Crystal	Symmetry	System	Theory	Remark	Result	experimental value
Zn2RhCa	R3m	-	r2SCAN+SOC	-	N(E) within ~0.2 eV of E_F 0.471 states/eV per atom; average v_F 4.720 10⁵ m/s	-
MoW3	Immm	+1% biaxial strain in the (010) plane	GGA-PBEsol	-	N(E) within ~0.2 eV of E_F 0.492 states/eV per atom; average v_F 7.244 10⁵ m/s; energy difference ΔE with respect to the unstrained lattice 5.063 meV/atom; average in-plane stress (tensile positive) 5.147 GPa	-
Lu4NO3	Pm-3m	-	TPSS	doubtful: the cell may not be fully relaxed	N(E) within ~0.2 eV of E_F 0.257 states/eV per atom	-
orthorhombic CuSrO2	-	-	DFT-LDA	doubtful: a missing or small moment may come from starting with too little spin, or none	N(E) within ~0.2 eV of E_F 0.172 states/eV per atom	-
HfScMg	P3m1	-	revTPSS	-	N(E) within ~0.2 eV of E_F 0.973 states/eV per atom; average v_F 1.871 10⁵ m/s	-
CuPt2Zr	I4/mmm	lattice parameters set to TiPt2Cu values	LDA (VWN)	-	N(E) within ~0.2 eV of E_F 0.348 states/eV per atom; average v_F 5.955 10⁵ m/s	-
Ga5N4As	Imm2	-	r2SCAN+SOC	-	N(E) within ~0.2 eV of E_F 0.047 states/eV per atom	-
molybdenum monocarbide	Cmcm	at a pressure of 12 GPa	LDA (VWN)	-	N(E) within ~0.2 eV of E_F 0.476 states/eV per atom; average v_F 5.981 10⁵ m/s	-
Ga4N3As	P3m1	-3% uniaxial strain along [1-100]	r2SCAN+SOC	-	N(E) within ~0.2 eV of E_F 0.100 states/eV per atom; energy difference ΔE with respect to the unstrained lattice 7.356 meV/atom; σ_uniaxial (tensile > 0) -5.735 GPa	-
Al4V2Y	I4/mmm	-	TPSS	-	N(E) within ~0.2 eV of E_F 0.586 states/eV per atom	-
ZnRhHf4	P4/mmm	under biaxial strain of +3% in the (001) plane, other dimensions fixed	optB86b-vdW	-	N(E) within ~0.2 eV of E_F 0.623 states/eV per atom; energy difference ΔE with respect to the unstrained lattice 30.20 meV/atom; average in-plane stress (tensile positive) 8.283 GPa	-
CaMn2P2	P-3m1	-0.75% uniaxial strain along [0001]	GGA-PBEsol	-	N(E) within ~0.2 eV of E_F 0.672 states/eV per atom; spin polarisation near the Fermi level 11.75 %; maximum site-projected spin moment 1.644 μB; energy difference ΔE with respect to the unstrained lattice 0.476 meV/atom; σ_uniaxial (tensile > 0) -1.223 GPa	unstrained CaMn2P2 (P-3m1): ordered moment 4.2 μB (single crystal, for Mn, 6 K, single-crystal neutron diffraction)
Co2LaSrN2	P-4m2	lattice parameters set to SrLaRh2N2 values	r²SCAN	-	N(E) within ~0.2 eV of E_F 0.364 states/eV per atom; spin polarisation near the Fermi level -94.41 %; maximum site-projected spin moment 1.752 μB	-
AuAg2Zn	I-4m2	on the lattice of AuCu2Zn	HSEsol	-	N(E) within ~0.2 eV of E_F 0.212 states/eV per atom; average v_F 15.15 10⁵ m/s	-
niobium disilicide	Cmcm	-	r²SCAN	-	N(E) within ~0.2 eV of E_F 0.379 states/eV per atom	-
molybdenum phosphide	P-6m2	-	GGA-PBEsol	-	N(E) within ~0.2 eV of E_F 0.387 states/eV per atom; average v_F 6.276 10⁵ m/s; polarization-averaged intraband plasma energy 5.527 eV; unscreened plasma energy in the basal plane 5.229 eV; intraband plasma energy for polarisation parallel to the c axis 6.081 eV; directionally averaged resistivity–mean free path product 11.12 10⁻¹⁶ Ω m²	-